[HSE06 hybrid DFT] MgHg2Se3 in Cm: lattice constant a = 4.333 Å, lattice constant b = 12.93 Å, lattice constant c = 6.079 Å, density = 6.460 g/cm³, mean distance to the nearest neighbour = 2.612 Å, mean distance from Se to its 4 nearest neighbours = 2.642 Å
[r2SCAN meta-GGA] Hf4N in Pm-3m: lattice constant a = 4.498 Å, density = 13.28 g/cm³, mean distance to the nearest neighbour = 2.436 Å
[HSE06 hybrid DFT] BeCu2BrCl3 in Cm, -1.6% biaxial strain in the (010) plane: lattice constant a = 7.715 Å, lattice constant b = 8.101 Å, lattice constant c = 6.113 Å, density = 3.529 g/cm³, mean distance to the nearest neighbour = 2.138 Å, shortest distance from Be to its first shell of neighbours = 2.016 Å
[r²SCAN+D3(BJ)] ZrMoS4 in Pm: lattice constant a = 5.906 Å, lattice constant b = 3.337 Å, lattice constant c = 6.314 Å, density = 4.418 g/cm³, mean distance to the nearest neighbour = 2.448 Å, mean distance from Zr to its 6 nearest neighbours = 2.550 Å
[HSE06 hybrid DFT] Li6AsSb in P-6m2: lattice constant a = 4.506 Å, lattice constant c = 8.023 Å, density = 2.805 g/cm³, mean distance to the nearest neighbour = 2.587 Å
[r2SCAN meta-GGA] Mg2CuGaSe4 in I-42m, +2.4% uniaxial strain along [110]: lattice constant a = 5.851 Å, lattice constant c = 11.33 Å, density = 4.264 g/cm³, mean distance to the nearest neighbour = 2.468 Å, shortest distance from Mg to its first shell of neighbours = 2.559 Å, longest distance from Mg to its first shell of neighbours = 2.569 Å
[r2SCAN meta-GGA] Si4C3Ge in I-42m, +1.6% uniaxial strain along [001]: lattice constant a = 4.647 Å, lattice constant c = 9.374 Å, density = 3.626 g/cm³, mean distance to the nearest neighbour = 1.974 Å, shortest distance from Ge to its first shell of neighbours = 2.242 Å, longest distance from Ge to its first shell of neighbours = 2.242 Å
[DFT (PBEsol)] Pb3SSe2 in C2/m: lattice constant a = 7.397 Å, lattice constant b = 12.81 Å, lattice constant c = 4.266 Å, density = 8.162 g/cm³, mean distance to the nearest neighbour = 2.992 Å, mean distance from Pb to its 6 nearest neighbours = 3.020 Å
[DFT (PBEsol)] GaBP2 in P-4m2, -1.2% biaxial strain in the (110) plane: lattice constant a = 3.468 Å, lattice constant c = 5.070 Å, density = 3.881 g/cm³, mean distance to the nearest neighbour = 2.093 Å, shortest distance from P to its first shell of neighbours = 2.032 Å, longest distance from P to its first shell of neighbours = 2.277 Å
[r2SCAN meta-GGA] In3Ga2P4Sb in R3m, +0.8% biaxial strain in the (0001) plane: lattice constant a = 4.164 Å, lattice constant c = 50.97 Å, density = 4.747 g/cm³, mean distance to the nearest neighbour = 2.486 Å, shortest distance from Ga to its first shell of neighbours = 2.370 Å, longest distance from Ga to its first shell of neighbours = 2.499 Å
[DFT (PBEsol)] SnSi3 in R3m: lattice constant a = 4.034 Å, lattice constant c = 39.73 Å, density = 3.613 g/cm³, mean distance to the nearest neighbour = 2.426 Å, mean distance from Si to its 4 nearest neighbours = 2.455 Å
[r2SCAN meta-GGA] Rh2O3(II)-type In2O3, -0.75% uniaxial strain along [010]: lattice constant a = 7.999 Å, lattice constant b = 5.475 Å, lattice constant c = 5.621 Å, density = 7.492 g/cm³, mean distance to the nearest neighbour = 2.138 Å, shortest distance from O to its first shell of neighbours = 2.134 Å; vs experiment: In2O3 (Pbcn): a = 7.929, b = 5.482, c = 5.59 Å (powder, on the paper's own axes); unstrained In2O3 (Ia-3): density = 7.2 g/cm³